Simulation summary

In$_{3}$Se$_{2}$S (Cm, no. 8), isolated sheet, 1L | PBEsol+D3 | computed band-gap energy 1.62 eV
PbHgSeTe (P63mc), sheet, 2 layers | PBEsol+D3(BJ) | computed band-gap energy 0.39 eV
Janus SnSSe (P3m1), sheet, 2 layers | PBE0@PBE | computed band-gap energy 2.15 eV [expt.: SnSSe (alloy, P-3m1): band gap = 1.59 eV (nanostructure, diffuse reflectance)]
brezinaite (Cr$_{3}$S$_{4}$), (001) surface plane, 10.8-Å-thick slab | GGA-PBE | computed band-gap energy 0.00 eV
(110) CoSbO$_{4}$ surface (Imma, no. 74), 4.2-Å-thick slab | GGA-PBEsol (remark: doubtful) | computed band-gap energy 0.47 eV
HgTiN$_{2}$ (P3m1, no. 156) | AM05 | computed band-gap energy 1.25 eV
(010) TiGeO$_{4}$ surface (Cmmm, no. 65), 12.9-Å-thick slab | GGA-PBE | computed band-gap energy 1.37 eV
GeBiSbSe4 (R3m) | HSE (remark: doubtful: the step to a band edge, which was taken from another method's bands, may not hold here) | computed band-gap energy 0.30 eV
NbWMo, (010) film, about 9 Å thick (on the ordered crystal's own axes) | PBEsol+SOC | computed band-gap energy 0.00 eV
(100) ordered Ge$_{0.8}$Si$_{0.2}$ surface (C2/m, no. 12), 11.4 Å film with H-terminated surfaces | HSEsol (remark: doubtful: the cell's symmetry or starting geometry may have kept it from a lower structure) | computed band-gap energy 1.62 eV [expt.: bulk Ge0.8Si0.2 (alloy, Fd-3m): band gap = 0.86 eV (single crystal)]
(110) ScTaGaAl surface (Pmm2, no. 25), 7.1-Å-thick slab | GGA-PBEsol | computed band-gap energy 0.00 eV
Ti2BC (P21/m), (100) surface, 4.4 Å film | r2SCAN+rVV10 | computed band-gap energy 0.00 eV
ZrSn$_{2}$PtSe$_{8}$ (P2/m, no. 10) | r2SCAN+D3(BJ) | computed band-gap energy 0.49 eV
Na3AlGeSe (Ima2) | PBEsol+D3(BJ) | computed band-gap energy 0.42 eV
thortveitite-type Y$_{2}$Si$_{2}$O$_{7}$ | HSE06@PBE | computed band-gap energy 6.58 eV
(110) chalcopyrite-type CuPN$_{2}$ surface, 9.3-Å-thick slab | PBE+D4 | computed band-gap energy 1.49 eV
theta-Al$_{2}$O$_{3}$ | GGA-PBE | computed band-gap energy 4.54 eV [expt.: band gap = 7.4 eV (θ)]
(10$\bar{1}$0) LuS surface (P6$_{3}$/mmc, no. 194), 15.7-Å-thick slab | GGA-PBEsol | computed band-gap energy 0.00 eV
(11$\bar{2}$0) TiAl surface (P$\bar{6}$m2, no. 187), 7.2-Å-thick slab | GGA-PBEsol | computed band-gap energy 0.00 eV [expt.: bulk TiAl (P4/mmm): band gap = 0 eV (metallic, no gap)]
AlB2-type LuB$_{2}$ | TPSS | computed band-gap energy 0.00 eV
rhombohedral SbI3 (R-3) | AM05 | computed band-gap energy 2.06 eV [expt.: band gap = 2.3 eV]
CaBrCl (P2/m, no. 10) | GGA-PBEsol | computed band-gap energy 4.72 eV
C3 Hf1 Nb1 W2 (R3m, No. 160) | r²SCAN | computed band-gap energy 0.00 eV
NaCuHf2Se5 (Cmcm) | HSE | computed band-gap energy 1.32 eV